First-principles data

When cinnabar CdTe (under biaxial strain of +1.2% in the (10-10) plane) is calculated with DFT (r2SCAN) (remark: without LO-TO splitting), the highest zone-center phonon is 156 cm-1. Experimentally, unstrained CdTe (F-43m) has a highest zone-centre phonon of 141 cm⁻¹ (Raman scattering).
When AuGaTe2 (I-42d) is calculated with DFT (PBEsol) (remark: without LO-TO splitting), the highest zone-center phonon is 198 cm-1.
We ran hybrid DFT (HSE06) on CoSn2 (Fm-3m) (under biaxial strain of -0.5% in the (001) plane) (remark: without LO-TO splitting) and found that its highest zone-center phonon is 198 cm-1.
We ran DFT (r2SCAN) on Sr2Ni2Ru2Si3Ge (C2) (+1.5% biaxial strain in the (001) plane) (remark: without LO-TO splitting) and found that its highest zone-center phonon is 412 cm-1.